[PBEsol] Pb2MgWO6 in Fm-3m: electron effective mass = 0.95 m_0
[r2SCAN+SOC] AlB2N2P in P3m1 (remark: doubtful: the gap is so narrow that the bands may be inverted): electron effective mass = 0.40 m_0
[PBEsol] Mg2HgSeTe2 in I-4m2: electron effective mass = 0.09 m_0
[PBE] zinc-blende CdTe in F-43m, +1% (001) biaxial strain, out-of-plane dimension fixed: electron effective mass = 0.05 m_0; vs experiment: unstrained CdTe (F-43m): electron mass 0.096 m_e (298 K, density-of-states)
[GLLB-SC] MgCN2 in R-3m, +2.4% biaxial strain in the (0001) plane: electron effective mass = 1.11 m_0
[PBEsol] Li2GeN2 in I4/mmm: electron effective mass = 0.42 m_0
[LDA] Sr3SnTe4 in Pm-3m: electron effective mass = 0.10 m_0
[PBE] rock-salt RbI in Fm-3m, at 1 GPa: electron effective mass = 0.32 m_0; vs experiment: RbI (Fm-3m) at ambient pressure: electron mass 0.365 mₑ (the bare band mass, the polaron's being 0.72)
[r2SCAN] YScAl2N4 in P4mm (remark: doubtful): electron effective mass = 0.28 m_0
[PBEsol] LiYTe2 in R-3m: electron effective mass = 0.36 m_0
[PBE] AgRhO2 in R-3m, using the NaRhO2 cell parameters (remark: doubtful: the gap is so narrow that the bands may be inverted): electron effective mass = 0.58 m_0
[PBE] Al2AsSb in P-4m2: electron effective mass = 0.15 m_0
[r2SCAN+rVV10] KInTe2 in I4/mcm: electron effective mass = 0.27 m_0
[PBEsol] Li3Sb in Fm-3m, (001) in-plane biaxial strain of -1.6%: electron effective mass = 0.37 m_0
[r2SCAN] wurtzite ZnO, (0001) in-plane biaxial strain of +3.6%: electron effective mass = 0.18 m_0; vs experiment: unstrained ZnO (P63mc): electron mass 0.27 m_e (mean value)
[PBE+D3] MgO in Fm-3m, +1.6% uniaxial strain along [001]: electron effective mass = 0.35 m_0
[LDA] Ba4Cl5F3 in P-43m: electron effective mass = 0.46 m_0
[r2SCAN] hexagonal Li3P, +2% (11-20) biaxial strain, out-of-plane dimension fixed: electron effective mass = 0.32 m_0
[PBEsol] zinc-blende BeS, [111] axis strained uniaxially by +1.6%: electron effective mass = 0.36 m_0
[PBEsol] alpha-Li2O, (001) in-plane biaxial strain of -1% (remark: doubtful): electron effective mass = 0.50 m_0
[PBEsol] TiSiC2 in P-4m2: electron effective mass = 0.50 m_0
[LDA] α-BeSO4, (001) in-plane biaxial strain of -1.2%: electron effective mass = 0.61 m_0
[PBE] zinc-blende AlP in F-43m, +3% biaxial strain in the (001) plane (remark: doubtful: the result may have an error that comes from the set-up or the analysis): electron effective mass = 0.38 m_0
[TPSS] HfSiC2 in P3m1: electron effective mass = 0.34 m_0